WTiO₄ (Cmmm) was studied in PBEsol, where its lattice parameter a equals 6.621 Å, its lattice parameter b equals 6.851 Å, its unit cell dimension c equals 2.835 Å, its crystallographic density D_x equals 7.637 g/cm³, its ⟨d_NN⟩ equals 1.969 Å and its smallest first-neighbour distance of tungsten equals 1.953 Å.
Within optB88-vdW, W₄Mo₂Ir₃Ag₃ (Pm) is found to have an electronic DOS in a window of about ±0.4 eV centered on the Fermi energy of 0.670 states/eV per atom.
Within PBE, CrFe3O6 (R3) is found to have a largest local spin magnetic moment μ_spin of 3.661 μB.
Within PBEsol, an ultrathin sheet of Hf₃ZrSe₇Te (+1.2% biaxial strain in its plane) is found to have an electron affinity χ of 5.05 eV.
face-centered cubic titanium was studied in AM05, where its electronic DOS in a window of about ±0.2 eV centered on the Fermi energy equals 1.642 states/eV per atom, its Fermi-surface average of v_F equals 3.552 10⁵ m/s, its G_Hill equals 34.30 GPa, its Hill-averaged Young's modulus equals 93.82 GPa, its c11 equals 136.1 GPa and its c12 equals 109.4 GPa. As measured, Ti (P63/mmc) has a Young's modulus of 110 GPa (approximate). As measured, Ti (α (hcp), P63/mmc) has a shear modulus of 45.6 GPa (293 K).
ordered AlP₀.₂₅As₀.₇₅ (Pmm2) (on the lattice of Ga4PAs3) was studied in PET-MAD-S 1.6 (machine-learned potential), where its G_Hill equals 41.86 GPa, its Hill-averaged Young's modulus equals 105.3 GPa, its VRH Poisson's ratio equals 0.257, its polycrystalline longitudinal elastic wave velocity v_l equals 6.133 km s⁻¹, its aggregate shear-wave velocity V_S equals 3.505 km s⁻¹ and its θ_D^el equals 412.9 K.
La₂ScAlO₆ (I4/m) was studied in r2SCAN, where its atomic volume equals 12.0 Å3/atom.
ordered AlTe₀.₅Se₀.₅ (R3m) was studied in vdW-DF-C09, where its atomic volume equals 28.0 Å3/atom.
Within PBEsol+D3(BJ), Cu₆GaPb (Pmm2) is found to have a calculated band-gap energy of 0.00 eV.
Ba₂TiMnSb₄ (I4̄m2) was studied in PBE (remark: doubtful), where its lattice parameter a equals 4.449 Å, its unit cell dimension c equals 24.89 Å, its crystallographic density D_x equals 5.828 g/cm³, its ⟨d_NN⟩ equals 3.056 Å, its smallest first-neighbour distance of antimony equals 2.759 Å and its maximum distance from Sb to its first-shell neighbors equals 3.146 Å.
rock-salt InSe (Fm-3m) was studied in PET-MAD-S 1.6 (machine-learned potential), where its heat of formation equals -0.56 eV per atom. As measured, InSe (phase not stated) has a formation enthalpy of -28.2 kcal/mol (298 K, combustion calorimetry).
LaScTa₂O₈ (Cm) was studied in PBEsol (remark: doubtful), where its harmonic mean of the directional hole effective masses equals 4.164 m₀.
Ga₃PAs₂ (Cc) was studied in PBEsol, where its harmonic mean of the directional hole effective masses equals 0.122 m₀.
Within PBEsol, CoNiSi₄ (P4/nmm) (+5.4% shear strain between [001] and [100]) is found to have a ⟨d_NN⟩ of 2.276 Å, a smallest first-neighbour distance of nickel of 2.281 Å and a maximum distance from Ni to its first-shell neighbors of 2.388 Å.
Rb₂GeSe₃ (C2/m) (-0.8% uniaxial strain along [001]) was studied in CHGNet 0.3.0 (machine-learned potential), where its atomic volume equals 36.7 Å3/atom. Experimentally, unstrained Rb2GeSe3 (C2/m) has a volume of 33.99 Å³/atom (diffraction).
Within GLLB-SC, Sr₂ZrTiO₆ (Fm3̄m) is found to have a calculated band-gap energy of 4.84 eV.
Within B3LYP, Nb3SeI7 (P63mc) (at 2 GPa) is found to have a calculated minimum direct band gap of 1.698 eV.
Within HSE06, AlYSc2O6 (R32) is found to have a calculated minimum direct band gap of 5.033 eV.
CsCl-type caesium iodide was studied in GW (G0W0 from PBE), where its calculated band-gap energy equals 5.71 eV. Experimentally, CsI (Pm-3m) has a band gap of 6.4 eV (B2 (CsCl type), at zero pressure).
La₂SbO₂ (I4/mmm) was studied in r2SCAN, where its crystallographic density D_x equals 6.229 g/cm³, its ⟨d_NN⟩ equals 2.626 Å, its lattice parameter a equals 4.049 Å, its unit cell dimension c equals 14.04 Å and its average nearest-neighbor distance at the 20-coordinate Sb site equals 3.895 Å. In experiments on La2SbO2 (I4/mmm), a = 4.067, c = 13.705 Å (anti-ThCr2Si2 type tetragonal, powder).
ZrSi₃CGe₃ (R3m) was studied in r2SCAN, where its heat of formation equals 0.17 eV per atom.
Within PBEsol, ZrVSe₄ (Pc) (-3.6% biaxial strain in the (001) plane) is found to have a net spin moment of 0.18 μB/atom.
Co₂Ni₂Pd (R3̄m) was studied in PET-OMat-S (machine-learned potential), where its c44 equals 76.13 GPa, its VRH Poisson's ratio equals 0.285, its polycrystalline longitudinal elastic wave velocity v_l equals 5.553 km s⁻¹, its aggregate shear-wave velocity V_S equals 3.046 km s⁻¹ and its θ_D^el equals 443.0 K.
Within GW (G0W0 from PBE), MoSSe (P6̄m2) (-1.6% biaxial strain in the (0001) plane) (remark: doubtful) is found to have a calculated band-gap energy of 1.18 eV. Measurements on MoSSe (Janus 1H monolayer, P3m1) find an optical gap of 1.75 eV (monolayer, 77 K, photoluminescence).
Within PBE, fluorite-type nickel disilicide is found to have a softest optical mode frequency at q = 0 (negative if unstable) of 296.7 1/cm.
wurtzite cadmium(II) telluride was studied in PBE, where its calculated minimum direct band gap equals 0.612 eV. Measurements on CdTe (P63mc) find a band gap of 1.47 eV (film, UV-Vis absorption).
Within PET-OMat-S+D3(BJ) (machine-learned potential), In₃Ga₅Te₃Se₅ (P3m1) is found to have an atomic volume of 28.2 Å3/atom.
Within PET-OMat-S (machine-learned potential), Th₂Sn₃Bi₃ (R3̄m) (+3% uniaxial strain along [0001]) is found to have an energy difference ΔE with respect to the unstrained lattice of 5.636 meV per atom and a σ_uniaxial (tensile > 0) of 2.046 GPa.
InGa2Al3N6 (Cm) was studied in mBJ, where its electron effective mass m* equals 0.30 m₀.
Pd₂AuAg (C2/m) (at 10 GPa) was studied in vdW-DF-cx, where its atomic volume equals 15.0 Å3/atom.
HgZnSeTe (R3m) (+2.4% biaxial strain in the (0001) plane) was studied in PBE, where its softest optical mode frequency at q = 0 (negative if unstable) equals 29.23 1/cm.
Within PBEsol, an ultrathin sheet of HfSSe (+0.8% biaxial strain in its plane) is found to have a calculated band-gap energy of 0.59 eV.